Calculated properties

Formula	Space group	System	Method	Remark	WF [eV]	expt.
Au<sub>2</sub>CuSn	#99	(110) surface, 10.1 Å thick	DFT (PBE)	-	4.53	-
ZrWGe2Si2	Amm2	(010) surface, 9.5 Å film	DFT (PBE)	-	3.90	-
Zr<sub>3</sub>Ga<sub>2</sub>	#127	(100) surface, 14.5 Å thick	DFT-LDA	-	3.90	-
Ta3Ge4Si2	C2	(001) surface, 6.7 Å film	DFT (PBEsol)	-	4.36	-
CuTe	-	substitutional phosphorus on the tellurium site in a sheet, x_P = 6.25%	DFT (PBE)	doubtful	4.58	-
ZnTeO<sub>4</sub>	#62	(100) surface, 14.6 Å thick	r2SCAN meta-GGA	-	6.19	-
Hg	-	(001)-oriented film, thickness ≈ 8 Å, In substituted for the outermost Hg	DFT (PBE)	-	3.54	-
FeB-type TiSi	-	(001) surface, 5.0 Å thick	DFT-LDA	-	4.51	-
Al<sub>2</sub>Cu	-	(101)-oriented film, thickness ≈ 10 Å, Ru substituted for the outermost Cu	DFT (PBEsol)	-	4.67	-
C49 TiSi<sub>2</sub>	-	(100) surface, 8.9 Å thick	DFT (PBE)	-	4.49	TiSi2 (Fddd): work function = 4 eV (approximate mid-value of reported values)
Ni3S2	R32	(0001) surface, 9.5 Å film	r2SCAN meta-GGA	-	5.35	-
CuO	#131	(101) surface, 10.1 Å thick	rev-vdW-DF2	-	5.71	CuO (C2/c): work function = 5.34 eV (photoelectric threshold of semiconductor, surface possibly not fully clean)
SnO	-	substitutional fluorine on the oxygen site in a sheet, 1 out of 18	r²SCAN+D3(BJ)	-	2.72	-
HfTiN2	C2/m	(010) surface, 9.3 Å film	r2SCAN meta-GGA	-	2.81	-
NbMo5	Cmmm	(010) surface, 13.3 Å film	DFT (PBE)	-	4.20	-
CoRuAl<sub>2</sub>	#123	(110) surface, 6.2 Å thick	PW91	-	4.65	-
CdI2-type TiTe<sub>2</sub>	-	two-dimensional structure, 2-layer stack	DFT-LDA	-	5.04	TiTe2 (1T-CdI2 type, P-3m1): work function = 5.5 eV ((001) face, very-low-energy electron diffraction)
Si2CGe	R3m	(11-20) surface, 5.3 Å film	PW91	-	4.93	-
CdSiSeTe2	R3m	sheet, 2 layers	DFT-LDA	doubtful	4.80	-
SrCu<sub>2</sub>Sb<sub>2</sub>	#129	(110) surface, 9.0 Å thick	r²SCAN+SOC	-	4.07	-
Nb	#229	(111) surface, 3.8 Å thick	DFT (PBEsol)	-	3.92	work function = 4.36 eV (bcc, single crystal, (111) face)
Ca<sub>2</sub>GaSb	#38	(010) surface, 6.9 Å thick	DFT (PBEsol)	-	3.35	-
GeBiSbSe<sub>4</sub>	-	substitutional magnesium on the antimony site in a sheet, 1 out of 4	HSE06 hybrid DFT	-	5.76	-
PtPdSi<sub>2</sub>	#31	(100) surface, 3.6 Å thick	DFT (PBE)	-	4.92	-